Calculated properties

At the TM level, the (010) surface of HfPt3Pd4 (Immm) (9.9 Å film) shows a density of states N(E) averaged over approximately EF ± 0.2 eV of 0.835 states/eV per atom.
At the PET-OMat-S (machine-learned potential) level, FeV3Hf2 (P63/mmc, No. 194) shows an elastic tensor component C44 of 33.53 GPa, a ν (Hill average) of 0.386, a polycrystalline longitudinal sound velocity of 4.473 km s⁻¹, an aggregate shear-wave velocity VS of 1.929 km s⁻¹ and a Debye temperature ΘD from the average sound velocity of 259.3 K.
According to DFT (r2SCAN), SrCa3Ir2Rh6 (R3m) has a crystallographic density Dx of 9.265 g/cc, a ⟨dNN⟩ of 2.786 Å, a lattice constant a of 5.397 Å, a c-axis length of 25.78 Å, a mean interatomic distance between calcium and its 16 nearest neighbouring atoms of 3.165 Å and a mean interatomic distance between strontium and its 16 nearest neighbouring atoms of 3.199 Å.
At the DFT (r2SCAN) level, the (110) surface of V3Mn2Co (P4/mmm) (8.1 Å film) (remark: doubtful) shows a work function Φ of 4.65 eV.
According to SCAN+rVV10, silver nitrate (AgNO3) (P21212, No. 18) (remark: doubtful: it relaxed to a cell whose proportions differ from the given one's by over 8%) has a calculated bandgap energy of 2.24 eV.
According to rMS-RPBEl, Zr3HfSb2As2 (P3m1, No. 156) has a density of states N(E) averaged over approximately EF ± 0.4 eV of 0.308 states/eV per atom.
According to DFT-PBEsol, the (10-10) surface of ZnCdMgS3 (P63mc, No. 186) (film 6.9 angstroms in thickness) has an electron affinity of 4.13 eV.
According to r²SCAN+D3(BJ), the (010) surface of Zn2Mg2Se3Te (Cm, No. 8) (film 4.2 angstroms in thickness) has a calculated bandgap energy of 3.22 eV.
At the DFT (r2SCAN) level, a cadmium atom occupying an indium lattice site (Cd_In) in chalcopyrite silver indium sulfide (I-42d, No. 122) (1 out of 8) shows a substitution energy of 1.13 eV.
According to DFT (r2SCAN), the (010) surface of Ta2Zr4C5 (C2/m, No. 12) (film 9.7 angstroms in thickness) has a work function Φ of 3.16 eV.
According to DFT (r2SCAN), a molybdenum atom occupying an indium lattice site (Mo_In) in InPd3 (Pm-3m, No. 221) (1 out of 8) has a lattice constant a of 3.991 Å, an average distance from the dopant site to its 12 nearest neighbors of 2.756 Å and a lattice volume change on a per-atom basis of -1.098 %.
According to PET-MAD-S 1.6 (machine-learned potential), SrAu2Al2 (P4/nmm) has a mean atomic volume of 21.2 Å³/atom.
At the DFT-PBEsol level, Zr5TiO8 (Cmmm) shows a ΔEf of -2.95 eV per atom.
At the DFT (LDA) level, a silicon atom occupying an arsenic lattice site (Si_As) (site 1 of 2) in CaAsSe3 (P1, No. 1) (1 out of 6) shows a calculated largest energy gap near the Fermi level of 0.310 eV and a calculated ε(lowest unoccupied) − ε(highest occupied) of 0.215 eV.
At the DFT (r2SCAN) level, Cu2CaBaSi2 (P-3m1, No. 164) (remark: doubtful) shows a density of states N(E) averaged over approximately EF ± 0.4 eV of 0.529 states/eV per atom.
At the DFT (r2SCAN) level, the (10-10) surface of hR24-tungsten triboride (film 4.5 angstroms in thickness) shows a work function Φ of 5.40 eV.
At the DFT (LDA) level, the (11-20) surface of CuMgP (P63mc, No. 186) (film 9.9 angstroms in thickness) (remark: doubtful: the cells may differ in a second way, such as a distortion that only some of them made, so their differences needn't come from the stated change) shows a calculated minimum direct energy gap of 0.637 eV.
At the hybrid DFT (HSE06) level, the (100) surface of IrBa2O4 (I4/mmm, No. 139) (film 8.0 angstroms in thickness) shows a work function Φ of 3.49 eV.
At the r²SCAN+D3(BJ) level, Ni2TaS3 (P21/m, No. 11) shows a lattice constant a of 6.482 Å, a lattice constant b of 3.451 Å, a c-axis length of 9.187 Å, a crystallographic density Dx of 6.483 g/cc, a ⟨dNN⟩ of 2.251 Å and a β (conventional cell) of 100.4 °.
According to hybrid DFT (HSE06), a neutral mercury-on-zinc antisite (Hg_Zn) (next to 4 Te) in ZnHgSeTe (P3m1, No. 156) (relative to the pure elements, supercell of 32 atoms) (remark: doubtful: it includes the strain energy of another functional's geometry) has a formation energy E_f of 0.82 eV.
At the hybrid DFT (HSE06) level, OsCrKO6 (P312, No. 149) (remark: not the ground state) shows a net spin moment of 0.33 Bohr magnetons per atom.
At the hybrid DFT (HSE06) level, a palladium atom occupying a copper lattice site (Pd_Cu) in stannite SnHgCu2S4 (1 out of 10) shows a calculated largest energy gap near the Fermi level of 0.282 eV and a calculated ε(lowest unoccupied) − ε(highest occupied) of 0.000 eV. In experiments on undoped SnHgCu2S4 (I-42m), the band gap is 0.9 eV (powder, diffuse reflectance).
According to DFT (r2SCAN), the (10-10) surface of BiAu (P63/mmc, No. 194) (film 15.9 angstroms in thickness) has a work function Φ of 3.99 eV.
According to DFT (r2SCAN), GaCuZr6Ge (P-6, No. 174) has a mean atomic volume of 20.1 Å³/atom.
According to OFR2, MnCrVTi (P4mm, No. 99) has a density of states N(E) averaged over approximately EF ± 0.4 eV of 1.163 states/eV per atom.
According to MACE-MPA-0+D3(BJ) (machine-learned potential), BiSr2SbO6 (R3, No. 146) has an elastic tensor component C44 of 45.08 GPa, a highest Γ-point phonon frequency of the simulation cell of 646.8 cm⁻¹, a ν (Hill average) of 0.318, a polycrystalline longitudinal sound velocity of 4.856 km s⁻¹, an aggregate shear-wave velocity VS of 2.510 km s⁻¹ and a Debye temperature ΘD from the average sound velocity of 334.0 K.
At the hybrid DFT (HSE06) level, Pb3CdS4 (Pm-3m, No. 221) shows a calculated bandgap energy of 0.00 eV.
At the WC level, the (110) surface of AlRhRuTi (F-43m, No. 216) (film 6.4 angstroms in thickness) shows a density of states N(E) averaged over approximately EF ± 0.2 eV of 0.659 states/eV per atom.
At the MS-B86bl level, a lead atom occupying a germanium lattice site (Pb_Ge) (site 1 of 2) in Ba4Ge2O (P21/m, No. 11) (1 out of 8) shows a density of states N(E) averaged over approximately EF ± 0.4 eV of 0.309 states/eV per atom.
At the BEEF-vdW level, ZnCu2IrSc4 (R-3m, No. 166) shows a density of states N(E) averaged over approximately EF ± 0.4 eV of 0.722 states/eV per atom.
At the DFT-PBEsol level, a tantalum atom occupying a cadmium lattice site (Ta_Cd) in B1 cadmium selenide (1 out of 27) shows a substitution energy of 0.08 eV.
According to rev-vdW-DF2, arsenic trisulfide (As2S3) (C2, No. 5) (remark: doubtful) has a calculated bandgap energy of 0.60 eV. In experiments on As2S3 (monoclinic alpha (orpiment), P21/c), the band gap is 2.7 eV (optical absorption).